{"compound": "BeF3Li", "space_group": "Pnma", "method": "DFT (r2SCAN)", "density [g/cm³]": 3.20, "energy above competing phases [meV/atom]": 194, "cohesive energy [eV/atom]": 4.79}
{"compound": "O6P2Sr3V2", "space_group": "C2/m", "method": "r2SCAN+U", "net moment [μB/atom]": 0.00}
{"compound": "Li4MoO5", "space_group": "P-1", "method": "hybrid DFT (HSE06)", "calculated least direct gap [eV]": 4.26}
{"compound": "Cs2S4SiZn", "space_group": "Imm2", "method": "r2SCAN+rVV10", "calculated band gap [eV]": 3.74}
{"compound": "AgCoF3", "space_group": "R-3c", "method": "r2SCAN+U", "density [g/cm³]": 5.92, "energy above competing phases [meV/atom]": -7}
{"compound": "alpha-CrO4Sr2", "experiment": "CrO4Sr2 (I4/mmm): band gap 0.3 eV (film, in-plane optical conductivity)", "method": "r2SCAN+U", "calculated least direct gap [eV]": 0.67}
{"compound": "AuN2SiTm6", "space_group": "R32", "method": "DFT (r2SCAN)", "density [g/cm³]": 10.72, "states at Fermi level [per eV per atom]": 0.398}
{"compound": "LiNi2O6Te", "space_group": "Pc", "method": "DFT (r2SCAN)", "remark": "the magnetic order is undecided", "largest atomic moment [μB]": 1.63, "magnetisation [T]": 0.00, "lead of parallel spins over the best other order [meV per magnetic atom]": -12}
{"compound": "AgF5Fe2O", "space_group": "Pmma", "method": "r2SCAN+U", "density [g/cm³]": 4.78, "energy above competing phases [meV/atom]": 26}
{"compound": "B6Os2Ta", "space_group": "Cmcm", "system": "spin polarisation off", "method": "DFT (r2SCAN)", "bulk modulus [GPa]": 321}
{"compound": "B4Ca2Rh3Ru3", "space_group": "P6/mmm", "method": "DFT (r2SCAN)", "remark": "the magnetic order is undecided", "largest atomic moment [μB]": 0.34, "magnetisation [T]": 0.09, "size of the spin polarisation at Fermi level [%]": 50, "lead of parallel spins over the best other order [meV per magnetic atom]": 4}
{"compound": "GeO2", "space_group": "P4_12_12", "experiment": "GeO2 (rutile, P42/mnm): band gap 4.68 eV (10 K, optical absorption)", "method": "hybrid DFT (HSE06)", "calculated least direct gap [eV]": 5.43}
{"compound": "Cl6Cu2Pd", "space_group": "C2/m", "method": "r2SCAN+rVV10", "calculated least direct gap [eV]": 0.99}
{"compound": "Co2Ge3S3", "space_group": "R-3", "method": "DFT (r2SCAN)", "energy of formation [eV/atom]": -0.34}
{"compound": "As3LiMg2Sr2", "space_group": "P6_3/mmc", "method": "r2SCAN+rVV10", "density [g/cm³]": 3.89, "energy above competing phases [meV/atom]": 1, "cohesive energy [eV/atom]": 3.47}
{"compound": "rocksalt CaTe", "method": "hybrid DFT (HSE06)", "calculated least direct gap [eV]": 3.51}
{"compound": "CoCuF7K", "space_group": "P2_1", "method": "r2SCAN+U", "energy of formation [eV/atom]": -2.18}
{"compound": "Tl3FeF5", "space_group": "Cmcm", "method": "r2SCAN+U", "remark": "the magnetic order is undecided", "largest atomic moment [μB]": 3.50, "magnetisation [T]": 0.26, "lead of parallel spins over the best other order [meV per magnetic atom]": 0.0}
{"compound": "MnPdAs", "space_group": "P4/nmm", "method": "DFT (PBE)", "largest atomic moment [μB]": 3.73, "magnetisation [T]": 0.95, "size of the spin polarisation at Fermi level [%]": 70, "lead of parallel spins over the best other order [meV per magnetic atom]": 41}
{"compound": "BBeHO3", "space_group": "P2_1", "method": "DFT (PBE)", "density [g/cm³]": 2.64, "energy above competing phases [meV/atom]": 22, "cohesive energy [eV/atom]": 5.79}
{"compound": "RbNa2AuO2", "space_group": "Pnnm", "method": "DFT (r2SCAN)", "density [g/cm³]": 5.31, "energy above competing phases [meV/atom]": -19, "cohesive energy [eV/atom]": 3.19}
{"compound": "GdRu4Si3Ta", "space_group": "P4/nmm", "method": "DFT (r2SCAN)", "energy of formation [eV/atom]": -0.82}
{"compound": "BeBrH2N", "space_group": "C222_1", "method": "r2SCAN+rVV10", "exfoliation energy [meV/Å²]": 12.9}
{"compound": "BaPtTeO6", "space_group": "P312", "method": "DFT (r2SCAN)", "density [g/cm³]": 6.62, "energy above competing phases [meV/atom]": -53, "cohesive energy [eV/atom]": 4.56}